r²SCAN gives the (10-10) surface plane of SrNiSi2 (strontium nickel silicide) (R-3m, #166) (5.6 Å film) a calculated electronic band gap of 0.00 eV.

r²SCAN predicts that the (010) Fe2P2O7 surface (C2/m, #12) (11.9 Å film) has a magnetic moment per atom of 0.73 Bohr magnetons per atom.

r²SCAN+rVV10 gives the (001) surface plane of Ni-Ti compound NiTi (P21/m, #11) (13.9 Å film) a mean density of states in a window of roughly ±0.2 eV centred on E_F of 0.601 states/eV per atom.

PBEsol predicts that Cs2SrZn2S4 (cesium strontium zinc sulfide) (C2/m, #12) has a Θ_D (elastic) of 226.4 K.

PBEsol gives a neutral Li-on-Th antisite in Li2ThTl2S4 (C2/m) (36-atom cell) a calculated maximum gap around the Fermi energy of 1.896 eV and a calculated E_LUMO − E_HOMO of 0.000 eV.

PBEsol predicts that La3GeSe2 (C2/m, #12) has a mean density of states in a window of roughly ±0.4 eV centred on E_F of 0.386 states/eV per atom.

r²SCAN predicts that Ga5AlN4P2 (R3) has a calculated maximum gap around the Fermi energy of 0.824 eV and a calculated E_LUMO − E_HOMO of 0.824 eV.

r²SCAN+SOC gives the (010) surface plane of Nb-Mo compound NbMo4 (Fmmm, #69) (6.7 Å film) a mean density of states in a window of roughly ±0.2 eV centred on E_F of 0.887 states/eV per atom.

r²SCAN predicts that the (010) surface plane of Pt-Ag compound PtAg (Pmmn, #59) (7.1 Å film) (remark: doubtful) has a surface energy of 1.25 J/m².

r²SCAN predicts that a (10-10) film of Ti6CuTe2 (about 12 Å thick (on the ordered crystal's own axes)) (remark: doubtful: the cells may be in different spin or electronic states, so their differences needn't come from the stated change) has a vacuum work function of 3.75 eV.

HSEsol+SOC gives the (100) surface plane of Ag2AuVS4 (silver gold vanadium sulfide) (I-42m, #121) (13.8 Å film) (remark: doubtful: this k-mesh is coarse for a metal) an ionization potential (IP) of 6.25 eV.

HSE06 predicts that Pd substituting for Ni in PtNiCu2 (I4/mmm) (1 in 8) (remark: doubtful) has a substitution energy E_sub of -4.44 eV.

r²SCAN gives orthorhombic FeLuO3 (Pnma, #62) an enthalpy of formation of -2.73 eV/atom.

LDA gives Ga3AlAu3CuZr4 (R3m, #160) (remark: doubtful: it includes the strain energy of another functional's geometry) an enthalpy of formation of -0.57 eV/atom.

PBEsol gives the (10-10) surface plane of Ta-Nb compound Ta6Nb (R-3, #148) (10.6 Å film) a mean density of states in a window of roughly ±0.2 eV centred on E_F of 1.260 states/eV per atom.

HSE06 predicts that the (100) Cd5S2Se3 surface (C2, #5) (14.2 Å film) has a surface energy of 0.68 J/m².

SevenNet-l3i5 (machine-learned potential) predicts that Co4FeNi3 (P-6m2) has a Θ_D (elastic) of 433.9 K.

LDA predicts that a Sn_Ga center in GaBSb2 (R3m, #160) (25% Sn) has a mean density of states in a window of roughly ±0.4 eV centred on E_F of 0.247 states/eV per atom.

PET-OMAD-S (machine-learned potential) gives Mg3SbAs5 (Cc, #9) an aggregate shear-wave velocity V_S of 2.394 km s⁻¹ and a Θ_D (elastic) of 282.2 K.

HSE06 gives the (110) surface of SnS (I4/m) (11.8 Å film) a calculated E_g (direct) of 2.143 eV. Experiment gives bulk SnS (orthorhombic puckered-layer (Pmcn), Pnma) a smallest direct gap of 1.28 eV (300 K, polarized reflection/transmission).

PBEsol predicts that the (11-20) surface plane of Zr-Au-In compound ZrAuIn (P63/mmc, #194) (7.2 Å film) has a mean density of states in a window of roughly ±0.2 eV centred on E_F of 1.007 states/eV per atom.

PBEsol predicts that Ta3Cu2AuZn6 (Cmmm) has an atomic volume of 14.4 Å3/atom.

HSE06 predicts that Cr2HfVN4 (chromium hafnium vanadium nitride) (R3m, #160) has a mean density of states in a window of roughly ±0.2 eV centred on E_F of 0.086 states/eV per atom, a spin polarization near E_F of -70.29 % and a largest single-site spin moment (m_max) of 2.658 μ_B.

HSE06 predicts that the Zr-Ag-Sn compound ZrAgSn2 (P4/mmm, #123) has a calculated electronic band gap of 0.00 eV.